r2SCAN meta-GGA run on triclinic Ir4Pt6Ni2CuAu3 (P1, no. 1), P = 1.5 GPa finished: electronic density of states near the Fermi level (within about 0.4 eV) = 1.065 states/eV per atom
PET-OMat-S (machine-learned potential) run on monoclinic Cu2HgSnS2Te2 (C2, no. 5) finished: formation enthalpy = -0.22 eV/atom
PET-MAD-S 1.6 (machine-learned potential) run on tetragonal YIn2AlP4 (I4/mmm, no. 139) finished: formation enthalpy = -0.52 eV/atom
r2SCAN meta-GGA run on tetragonal MgZrPd2 (I4mm, no. 107) finished: average volume per atom = 17.5 Å3/atom
HSE06 hybrid DFT run on La3Pd4Zn4 (Immm) finished: formation enthalpy = -0.80 eV/atom
RS-DDH run on Cs2PbF6 (Fm-3m), on the lattice of Cs2SnF6 finished: calculated electronic band gap = 8.39 eV
PBEsol+DMFT run on trigonal Mn2Pt5Co (P3m1, no. 156), under biaxial strain of +3% in the (0001) plane, other dimensions fixed finished: largest persistent d-electron local moment in the paramagnet = 3.885 Bohr magnetons, maximum short-time (τ = 0) d-shell moment = 3.995 Bohr magnetons
MACE-MPA-0 (machine-learned potential) run on La2Ni4ZnAl3 (P-4m2) finished: lowest zone-center optical phonon frequency (negative if imaginary) = 21.99 cm⁻¹
DFT (PBEsol) run on CoPd3Ni (Cm), on the lattice of Pd3RhNi finished: electronic density of states near the Fermi level (within about 0.2 eV) = 1.261 states/eV per atom, spin polarization near EF = -77.40 %, maximum local spin moment = 2.048 Bohr magnetons
BLYP run on cubic NbAgCu4 (F-43m, no. 216) finished: electronic density of states near the Fermi level (within about 0.2 eV) = 0.636 states/eV per atom
DFT (PBEsol) run on PbGeO4 (Cmmm) finished: average volume per atom = 11.7 Å3/atom
mBJ run on monoclinic Pb3Be2S5 (C2/m, no. 12) finished: electron effective mass = 0.33 mₑ
DFT (PBEsol) run on orthorhombic Ir4CuAl3 (Pmmm, no. 47) finished: B0 = 251 GPa
evGW@r2SCAN run on α-nitrogen (N) finished: calculated min. direct gap = 15.34 eV [expt.: N2 (Pa-3): optical gap = 8.5 eV (film, 6 K, VUV absorption)]
r2SCAN+rVV10 run on monoclinic C6H8O2 (C2/c, no. 15), P = 8 GPa finished: calculated min. direct gap = 2.542 eV
CAM-B3LYP run on monoclinic KGaGeO4 (C2, no. 5) finished: calculated electronic band gap = 7.76 eV
optPBE-vdW run on monoclinic Nb5Se3S (Cm, no. 8) finished: formation enthalpy = -0.74 eV/atom
DFT (PBEsol) run on orthorhombic Sr2Cu2SiGe3 (Amm2, no. 38) (remark: without LO-TO splitting) finished: highest phonon wavenumber at q = 0 (without LO–TO splitting) = 354 cm⁻¹
HSE06 hybrid DFT run on rhombohedral Pb2MgSnTe4 (R3m, no. 160) (remark: doubtful: it includes the strain energy of another functional's geometry) finished: formation enthalpy = -0.52 eV/atom
HSE06 hybrid DFT run on hexagonal Ba2Au2AsSb (P-6m2, no. 187) finished: calculated electronic band gap = 0.00 eV
PET-MAD-S 1.6+D3(BJ) (machine-learned potential) run on cubic Li4HF3 (Pm-3m, no. 221), ε = +1.5% along [111], all other strain components zero finished: strain-induced change in total energy = 0.823 meV per atom, stress along the uniaxial loading direction (positive for tension) = 2.227 GPa
r2SCAN meta-GGA run on monoclinic Cr5NiS8 (P2/m, no. 10) finished: formation enthalpy = -0.93 eV/atom
r2SCAN meta-GGA run on trigonal TaNbVN3 (P3m1, no. 156), +1% (0001) biaxial strain finished: strain perpendicular to the (0001) plane = -0.319 %
rev-vdW-DF2 run on monoclinic BiBr3 (P2_1/c, no. 14), ε_[010] = +0.5%, uniaxial (remark: doubtful) finished: direction-averaged hole mass mh (harmonic mean) = 2.793 mₑ
DFT (PBEsol) run on tetragonal InAlP2 (P-4m2, no. 115), ε_[001] = +2%, uniaxial finished: average volume per atom = 22.9 Å3/atom
MEAM (force field) run on MnFe6Co (P4/mmm), +0.75% uniaxial strain along [001] finished: strain-induced change in total energy = 0.272 meV per atom, stress along the uniaxial loading direction (positive for tension) = 0.971 GPa
evGW0@r2SCAN run on monoclinic Se2Br (C2/m, no. 12), lattice parameters set to Se2Cl values finished: calculated electronic band gap = 1.17 eV
DFT (PBEsol) run on NaAg3HfTe4 (P-43m) finished: electron effective mass = 0.60 mₑ
GAM run on orthorhombic Ba3MoN3 (Cmcm, no. 63) finished: electronic density of states near the Fermi level (within about 0.4 eV) = 0.467 states/eV per atom
DFT (PBEsol) run on C15 NbCr2 (Fd-3m, no. 227), P = 4.5 GPa finished: electronic density of states near the Fermi level (within about 0.2 eV) = 1.161 states/eV per atom
HSE06 hybrid DFT run on trigonal ZrSi3CGe3 (P3m1, no. 156) (remark: doubtful: it includes the strain energy of another functional's geometry) finished: formation enthalpy = -0.02 eV/atom
SevenNet-0 (machine-learned potential) run on hexagonal SrAu3Al2 (P6/mmm, no. 191) finished: formation enthalpy = -0.61 eV/atom